Simulation summary

| formula | space group | case | functional | remark | result | experimental value |
|---|---|---|---|---|---|---|
| MnCdTe2 | R3m | in the unit cell of MnHgTe2 | PBE | - | net moment 1.25 μB per atom | - |
| Na3LiZn2S4 | Imm2 | - | PBEsol | - | energy of formation -0.94 eV per atom | - |
| MoCu5 | R-3c | +3% biaxial strain in the (0001) plane | EAM (force field) | - | volume 13.3 Å³ per atom | - |
| TiCoGa5 | P4/mmm | external pressure of 6 GPa | PBE | - | volume 14.8 Å³ per atom | - |
| VPtS4 | P2/m | - | PBE+D3(BJ) | - | net moment 0.18 μB per atom | - |
| B4N3Sb | Pmm2 | - | PBE+D3(BJ) | - | energy of formation 0.12 eV per atom | - |
| TiSSe | P-3m1 | in the unit cell of HfSSe | rev-vdW-DF2 | - | bulk modulus 14 GPa | - |
| Mg2CdZnO4 | P4/mmm | +1% biaxial strain in the (110) plane | HSE06@PBE | - | theoretical band gap 1.72 eV | - |
| PdNi3Si2 | P-3m1 | external pressure of 3 GPa | PBEsol | - | density of states within about 0.2 eV of the Fermi level 0.546 states/eV per atom | - |
| Zr5CuSn3 | P63/mcm | -1.5% uniaxial deformation along [0001] | PET-OMat-S (machine-learned potential) | - | energy relative to the unstrained cell 2.275 meV/atom; uniaxial stress, positive in tension -2.583 GPa | - |
| Na4AsBr | I4/mmm | - | PET-OMAD-S (machine-learned potential) | - | volume 28.2 Å³ per atom | - |
| ScLuO3 | P3m1 | under biaxial strain of +1.6% in the (0001) plane | PBEsol | without LO-TO splitting | top optical phonon 548 cm⁻¹ | - |
| YInN2 | P4/mmm | external pressure of 3 GPa | LDA | - | volume 13.1 Å³ per atom | - |
| MnTe | Cmc21 | - | PBEsol | - | shear modulus (Hill average) 8.88 GPa; Young's modulus (Hill average) 24.86 GPa; largest spin moment on one atom 4.008 μB; Poisson's ratio (Hill average) 0.400; longitudinal speed of sound in a polycrystal 3.188 km/s; transverse speed of sound in a polycrystal 1.304 km/s | MnTe (F-43m): Young's modulus 34 GPa (film, nanoindentation on the); MnTe (NiAs type, P63/mmc): ordered moment 5 μB (for Mn); MnTe (hexagonal, P63/mmc): longitudinal speed of sound 3.42 km/s (82 K, in 40 kOe magnetic field), transverse speed of sound 1.83 km/s (81 K, in 40 kOe magnetic field) |
| HfVO4 | Pc | - | PBEsol | - | net moment 0.17 μB per atom | - |
| Ti3Nb2WN6 | Cmmm | - | PET-OMat-S (machine-learned potential) | - | energy of formation -1.15 eV per atom | - |